Simulation summary

Pt4Co2Ge3 (Amm2), +1% biaxial strain in the (001) plane | DFT-PBEsol | average DOS within approximately ±0.2 eV of the Fermi level: 0.677 states/eV per atom | spin polarization near the Fermi level: -43.44 % | max. atomic spin moment ms: 0.812 μ_B
W3ReS4Se4 (P3m1, #156), at 4 GPa | DFT (LDA) | average DOS within approximately ±0.4 eV of the Fermi level: 0.226 states/eV per atom
aluminum nitride (AlN), under uniaxial strain of -1% in the [11-20] direction | PET-MAD-S 1.6 (machine-learned potential) (remark: without LO-TO splitting) | highest Γ-point phonon frequency: 737 1/cm; vs lab value: AlN (F-43m): highest zone-centre phonon = 646 cm⁻¹ (film, infrared spectroscopic ellipsometry)
Al3Ge (P63/mmc) | DFT-PBE | D_calc: 3.687 g/cm³ | mean distance to the closest neighbouring atom: 2.870 Å | unit-cell parameter a: 5.757 Å | c-axis lattice parameter: 4.819 Å | mean Al-site bond distance (CN = 12): 2.902 Å
palladium silicide (Pd2Si) (Fm-3m, #225) | MACE-MPA-0 (machine-learned potential) | shear modulus (VRH average): 44.52 GPa | Young's modulus (Voigt–Reuss–Hill average): 120.5 GPa | c11: 203.8 GPa | c12: 104.1 GPa | c44: 41.29 GPa
Fe5Pt (P-3m1) | DFT-PBE | D_calc: 10.23 g/cm³ | mean distance to the closest neighbouring atom: 2.541 Å | unit-cell parameter a: 2.683 Å | c-axis lattice parameter: 12.34 Å | mean Pt-site bond distance (CN = 12): 2.690 Å
Ba3Al2TiO8 (Cm), +0.5% biaxial strain in the (001) plane | DFT-PBEsol | longest O–neighbour distance in the first coordination sphere: 2.065 Å | εzz (z normal to the (001) plane): -0.527 %
TaNbC2 (P4/mmm, #123), +0.75% biaxial strain parallel to (110) | DFT-PBEsol | V/N: 11.1 A^3/atom
HgZnTe2 (R3m), +1% biaxial strain in the (0001) plane | DFT-PBEsol | V/N: 31.6 A^3/atom
GaAl5P3As3 (P3m1, #156), at 1 GPa | DFT (r2SCAN) | calculated bandgap energy: 1.66 eV
tetragonal rutile vanadium dioxide | DFT-PBEsol | net magnetic moment μ: 0.33 μB per atom
YSc (P-6m2, #187), +1.2% biaxial strain parallel to (0001) | DFT-PBEsol (remark: without LO-TO splitting) | highest Γ-point phonon frequency: 198 1/cm
Hf3SiO8 (P2/m, #10), at 12 GPa | HSE06@PBE | calculated Eg (direct): 5.075 eV
Na2CdSe2O6 (R-3m, #166) | HSE06@PBE | calculated bandgap energy: 5.40 eV
Be12Pt (I4/mmm, #139), uniaxial ε_[001] = +2.25%, ε⊥ = 0 | DFT-PBE (remark: without LO-TO splitting) | highest Γ-point phonon frequency: 806 1/cm
GeSiO4 (P321), -2% biaxial strain in the (0001) plane | DFT-PBEsol | calculated Eg (direct): 3.962 eV
LuGaAlN3 (Imm2, #44) | BLYP (remark: doubtful: it includes the strain energy of another functional's geometry) | formation energy: -0.91 eV atom⁻¹
ScCu3Al2O6 (C2/m, #12) | DFT-PBEsol (remark: doubtful) | harmonic mean of the directional hole effective masses: 3.541 m₀
rock-salt boron nitride | HSE06@PBE | calculated bandgap energy: 2.20 eV; vs lab value: BN (hexagonal, P63/mmc): band gap = 6.4 eV (approximate)
TiFe3N (Pm-3m, #221) | optB88-vdW | calculated bandgap energy: 0.00 eV
β-Ag2Te (P21/c), +1.5% shear strain between [010] and [100] | DFT-PBE | ΔE vs. the undeformed cell: 0.254 meV per atom | shear stress: 0.233 GPa
VNb2CN2 (Immm, #71) | DFT-PBE (remark: doubtful) | D_calc: 7.405 g/cm³ | mean distance to the closest neighbouring atom: 2.145 Å | unit-cell parameter a: 3.079 Å | b: 4.307 Å | c-axis lattice parameter: 9.361 Å | mean V-site bond distance (CN = 6): 2.162 Å
ZrTa2NbN4 (Cmmm, #65), at 3 GPa | MACE-MPA-0 (machine-learned potential) | V/N: 11.2 A^3/atom
defect chalcopyrite cadmium gallium telluride (I-4, #82) | DFT (LDA) | V/N: 30.4 A^3/atom; vs lab value: volume = 31.32 Å³/atom (diffraction)
PdS2 (Pbca) | DFT (LDA) (remark: doubtful) | average DOS within approximately ±0.4 eV of the Fermi level: 0.225 states/eV per atom
W3VS4Se4 (P-6m2, #187) | r2SCAN+rVV10 | average DOS within approximately ±0.4 eV of the Fermi level: 0.183 states/eV per atom | spin polarization near the Fermi level: -29.49 % | max. atomic spin moment ms: 0.935 μ_B
NaHNb2O6 (R3, #146) | DFT-PBE | harmonic mean of the directional hole effective masses: 2.274 m₀
GeSi5C6 (P3m1) | DFT-PBE | D_calc: 3.661 g/cm³ | mean distance to the closest neighbouring atom: 1.903 Å | unit-cell parameter a: 3.122 Å | c-axis lattice parameter: 15.32 Å | mean Ge-site bond distance (CN = 4): 1.954 Å
Ru2AsS (Pmm2, #25), at 10 GPa | DFT (r2SCAN) | average DOS within approximately ±0.2 eV of the Fermi level: 0.470 states/eV per atom | mean magnitude of the group velocity on the Fermi surface: 4.075 10⁵ m/s
InGa2P3 (I-4m2, #119), under uniaxial strain of -2.4% in the [100] direction | DFT (r2SCAN) (remark: without LO-TO splitting) | highest Γ-point phonon frequency: 371 1/cm
ZrSi3O8 (Cmmm, #65) | rigid-ion Morse (force field) | V/N: 9.4 A^3/atom
AlB3N4 (Imm2, #44) | PBE+D3(BJ) (remark: doubtful) | b: 12.56 Å